Crystal; Space group; Case; experiment; Method; Remark; Result
W2CoNi; I4/mmm; -; -; DFT-r2SCAN; -; "density of states within about 0.4 eV of the Fermi level 0.631 states/eV per atom; spin polarisation near the Fermi level 25.50 %; largest spin moment on one atom 1.277 μB"
YSiGe; P6/mmm; 1 + 1 superlattice; -; DFT-r2SCAN; -; density of states within about 0.4 eV of the Fermi level 0.453 states/eV per atom
trigonal CaSrO₂; P3̄m1, No. 164; SL with (m, n) = (3, 3); -; DFT-PBEsol; -; mean electron effective mass 0.56 m_e
WC-type tantalum(III) nitride; -; -; volume 10.78 Å³/atom (diffraction); DFT-r2SCAN; -; volume 10.8 Å³/atom
tetragonal Cu₃CoCd₂Mg₂; P4/mmm, No. 123; SL with (m, n) = (2, 2); -; DFT-r2SCAN; doubtful; "elastic constant C44 69.02 GPa; orbital moment of the most magnetic element 0.083 μB; Poisson's ratio (Hill average) 0.287; longitudinal speed of sound in a polycrystal 4.458 km/s; transverse speed of sound in a polycrystal 2.437 km/s; elastic Debye temperature 325.4 K"
W2Pd4CdAu; R-3m; 1 + 1 superlattice; -; DFT-r2SCAN; -; formation energy -0.01 eV/atom
rhombohedral AcHClI; R3m, No. 160; -; -; r²SCAN+D3(BJ); -; mean electron effective mass 0.68 m_e
AgCu; Cmmm; -; -; DFT-HSE06; -; density of states within about 0.4 eV of the Fermi level 0.212 states/eV per atom
orthorhombic Sr₄GeSi₃; Pmm2, No. 25; -; -; PET-MAD-S 1.6 (machine-learned potential); -; formation energy -0.61 eV/atom
monoclinic Hg₂Zn₃MgTeSSe₄; Cm, No. 8; SL with (m, n) = (1, 1); -; DFT-r2SCAN; -; volume 25.8 Å³/atom
trigonal sodium titanium disulfide; P3̄m1, No. 164; -; -; DFT-PBEsol; -; density of states within about 0.4 eV of the Fermi level 0.515 states/eV per atom
monoclinic Co₂TiHfB₆; C2/m, No. 12; SL with (m, n) = (2, 2); -; DFT-r2SCAN; -; volume 8.6 Å³/atom
orthorhombic GaAlCo₂Cr₂; Amm2, No. 38; SL with (m, n) = (1, 1); -; OFR2; -; "density of states within about 0.4 eV of the Fermi level 0.827 states/eV per atom; spin polarisation near the Fermi level 13.20 %; largest spin moment on one atom 0.203 μB"
orthorhombic TaCd₂N₃; Cmc2₁, No. 36; -; -; PET-OMAD-S (machine-learned potential); -; formation energy -0.34 eV/atom
cubic ZnRhIrTi; F4̄3m, No. 216; -; -; SCAN; doubtful: the average over energy may be far from the value at the Fermi level itself, and can even change the other way; density of states within about 0.4 eV of the Fermi level 0.237 states/eV per atom
Nb2Mo5W5; P2/m; 1 + 1 superlattice; -; r²SCAN+SOC; doubtful: it includes the strain energy of another functional's geometry; formation energy -0.05 eV/atom
tetragonal YLiMg₂; P4/mmm, No. 123; SL with (m, n) = (4, 4); -; DFT-PBEsol; -; density of states within about 0.4 eV of the Fermi level 0.741 states/eV per atom
trigonal PtTaSe₃Te; P3m1, No. 156; -; -; r²SCAN+D3(BJ); -; "lattice constant a 3.655 Å; lattice constant c 12.13 Å; density 8.764 g/cm³; mean distance to the nearest neighbour 2.584 Å; mean distance from Ta to its 6 nearest neighbours 2.702 Å"
monoclinic Cu₂SrBaSi₄; C2/m, No. 12; SL with (m, n) = (2, 2); -; r²SCAN+D4; -; density of states within about 0.4 eV of the Fermi level 0.360 states/eV per atom
tetragonal SnHg₂GeAs₄; I4̄, No. 82; -; -; DFT-r2SCAN; -; formation energy -0.02 eV/atom
trigonal Sn₂Zr₂S₄Se₃Te; P3m1, No. 156; SL with (m, n) = (2, 2); -; HSE06+D3(BJ); -; theoretical band gap 0.00 eV
Rb2SrCaAsP; Pmm2; 1 + 1 superlattice; -; BEEF-vdW; -; "transverse speed of sound in a polycrystal 1.786 km/s; elastic Debye temperature 177.5 K"
monoclinic CrTiLiNaSe₄; P2/m, No. 10; SL with (m, n) = (1, 1); -; DFT-PBEsol; doubtful: it includes the strain energy of another functional's geometry; formation energy -1.03 eV/atom
Mg4Ru2CuAg; P4/mmm; 2 + 2 superlattice; -; DFT-HSE06; -; formation energy -0.07 eV/atom